With vdW-DF3-opt1, we obtain for Nb6SnBi (Pm-3) a mean density of states in a window of roughly ±0.2 eV centred on E_F of 1.247 states/eV per atom.
Calculations on TiVI6 (P-31m, #162) (with the lattice vectors of ZrVI6) with r2SCAN+D3(BJ) yield a magnetic moment of 0.38 μB/atom.
With HSE06, we obtain for MgLa2SnO6 (R-3, #148) (ε_[0001] = +0.8%, uniaxial) (remark: without LO-TO splitting) a maximum zone-center phonon frequency (no LO-TO splitting) of 687 cm^-1. As measured, unstrained MgLa2SnO6 (P21/c) has a highest zone-centre phonon of 668.6 cm⁻¹ (powder, Raman).
With r2SCAN+D4, we obtain for CsNaPH (P3m1) (at 1 GPa) a lowest zone-centre optic mode frequency (negative when imaginary) of 95.26 cm^-1, a mean high-frequency relative permittivity of 4.268 and an isotropically averaged refractive index n(λ → ∞) of 2.066.
With HSEsol+SOC, we obtain for MgCd4Te5 (R3m, #160) (ε_[1-100] = +2.25%, uniaxial) a calculated min. direct gap of 1.247 eV.
Calculations on Cd2Zn2S3Se (Pmm2, #25) with Stillinger-Weber (force field) yield a mean atomic volume of 22.9 A^3/atom.
With HSE03, we obtain for InVO2 (R-3m, #166) a magnetic moment of 0.50 μB/atom.
Calculations on NiCuSn4 (P4/mmm, #123) with LDA yield a mean density of states in a window of roughly ±0.2 eV centred on E_F of 0.349 states/eV per atom.
With PET-OMAD-S (machine-learned potential), we obtain for Sc2SnN3 (Immm) a mean atomic volume of 12.1 A^3/atom.
With LDA, we obtain for As2Se3 (R-3m) (+3.6% biaxial strain in the (0001) plane) a mean atomic volume of 22.3 A^3/atom. Experiment gives unstrained As2Se3 (P21/c) a volume of 25.62 Å³/atom (diffraction).
With PBEsol, we obtain for hexagonal lanthanum oxide (applied [0001]–[11-20] shear of +1.2%) a lowest zone-centre optic mode frequency (negative when imaginary) of 103.9 cm^-1, an orientation-averaged phonon thermal conductivity at room temperature of 3.734 W m-1 K-1, a κ_L (⊥ c, 300 K) of 3.842 W m-1 K-1, a c-axis lattice thermal conductivity at room temperature of 3.516 W m-1 K-1 and an average lattice thermal conductivity of the isotopically pure crystal at room temperature of 3.735 W m-1 K-1.
With r²SCAN, we obtain for CsLiTeCl6 (P312, #149) (under 2 GPa) a mean atomic volume of 30.1 A^3/atom.
With r²SCAN, we obtain for TaSb4 (C2/c, #15) a lowest zone-centre optic mode frequency (negative when imaginary) of 54.96 cm^-1.
Calculations on Ca2SnSe2S (Imm2, #44) (biaxially strained by +1.5% in the (001) plane) with r²SCAN yield an a-axis lattice constant of 4.228 Å, a cell parameter along the b axis of 6.000 Å, a unit-cell parameter c of 12.46 Å, a ρ of 4.088 g cm⁻³, an average nearest-neighbor distance of 2.926 Å and a distance from tin to the closest atom in its first coordination shell of 2.962 Å.
With r2SCAN+SOC, we obtain for RbCsPtF6 (P312, #149) a mean atomic volume of 22.1 A^3/atom.
With HSE06, we obtain for Lu3Bi2SbO6 (C2/m, #12) (remark: doubtful) a mean density of states in a window of roughly ±0.4 eV centred on E_F of 0.162 states/eV per atom.
Calculations on MgCd7SSe7 (P3m1, #156) (biaxially strained by -1.5% in the (0001) plane) with HSE06 (remark: without LO-TO splitting) yield a maximum zone-center phonon frequency (no LO-TO splitting) of 311 cm^-1.
With OFR2, we obtain for Y2Pd2Ge (Immm, #71) (with the lattice vectors of La2Pd2Ge) a calculated E_gap of 0.00 eV.
Calculations on RuB2-type osmium diboride (under biaxial strain of +2% in the (001) plane, other dimensions fixed) with TPSS yield a mean density of states in a window of roughly ±0.2 eV centred on E_F of 0.206 states/eV per atom, an E_strained − E_unstrained of 16.05 meV/atom and an avg. in-plane stress (+ = tension) of 13.60 GPa.
Calculations on MgCdTe2 (P-4m2, #115) with r2SCANh yield a calculated E_gap of 2.49 eV.
Calculations on LaNbO4 (I41/a) with HSE06 yield an a-axis lattice constant of 5.391 Å, a unit-cell parameter c of 11.62 Å, a ρ of 5.818 g cm⁻³ and an average nearest-neighbor distance of 1.963 Å. As measured, LaNbO4 (monoclinic, C2/c) has a density of 5.906 g/cm³ (powder, X-ray density, XRD unit cell).
Calculations on CoPt2Al4 (R-3m) (+1.2% biaxial strain in the (0001) plane) with r²SCAN yield a mean density of states in a window of roughly ±0.2 eV centred on E_F of 0.157 states/eV per atom, an E_strained − E_unstrained of 4.338 meV/atom and an avg. in-plane stress (+ = tension) of 3.951 GPa.
With HISS, we obtain for SrMgZnGa2 (I-4m2, #119) (under 4 GPa) a mean density of states in a window of roughly ±0.2 eV centred on E_F of 0.355 states/eV per atom.
With PBEsol, we obtain for VMo (P4/nmm, #129) (periodic 2/2 multilayer) an orientation-averaged ρλ product of 6.268 10⁻¹⁶ Ω m², a product of resistivity and electron mean free path in the ab plane of 6.035 10⁻¹⁶ Ω m², a c-axis resistivity–mean free path product of 6.794 10⁻¹⁶ Ω m², a Poisson's ratio (Hill) of 0.336, a polycrystalline longitudinal elastic wave velocity v_l of 6.413 km/s and an aggregate shear-wave velocity V_S of 3.188 km/s.
With DD-RSH-CAM, we obtain for KSnFI2 (P21/m, #11) a calculated E_gap of 3.83 eV.
Calculations on HfIr2Si2 (I4/mmm, #139) with PBEsol yield a lowest zone-centre optic mode frequency (negative when imaginary) of 79.41 cm^-1.
Calculations on MgCd2Se3 (Cc, #9) with r²SCAN yield an a-axis lattice constant of 7.431 Å, a cell parameter along the b axis of 12.87 Å, a unit-cell parameter c of 7.438 Å, a ρ of 4.814 g cm⁻³, an average nearest-neighbor distance of 2.600 Å and an interaxial angle β in the conventional cell of 109.5 °.
With r²SCAN, we obtain for ScZr2ZnN (P4/mmm, #123) an enthalpy of formation of -0.99 eV per atom.
Calculations on CoMn3B2 (Fmm2) with HSE06 (remark: doubtful; without LO-TO splitting) yield a maximum zone-center phonon frequency (no LO-TO splitting) of 532 cm^-1.
With PBEsol, we obtain for LaAuSn (P63mc, #186) (biaxially strained by -2% in the (0001) plane) a lowest zone-centre optic mode frequency (negative when imaginary) of 55.67 cm^-1.
With rSCAN, we obtain for TaAgCu2 (P4/mmm) a mean atomic volume of 14.6 A^3/atom.
With r²SCAN, we obtain for scheelite calcium tungstate an elastic stiffness c44 of 34.20 GPa, a Poisson's ratio (Hill) of 0.305, a polycrystalline longitudinal elastic wave velocity v_l of 4.720 km/s, an aggregate shear-wave velocity V_S of 2.501 km/s and a θ_D^el of 353.1 K. In the lab, it shows a C44 of 33.61 GPa (300 K, ultrasound velocities), a Poisson's ratio of 0.31 (tetragonal, 293 K, Hill average of single-crystal elastic constants), a longitudinal speed of sound of 4.553 km/s (tetragonal, 295 K, Hill average of single-crystal elastic constants), a transverse speed of sound of 2.465 km/s (tetragonal, 295 K, Hill average of measured adiabatic single-crystal elastic constants) and a Debye temperature of 246.5 K (from elastic constants extrapolated to 0 K, counting 2 ions (Ca, WO4) per formula unit).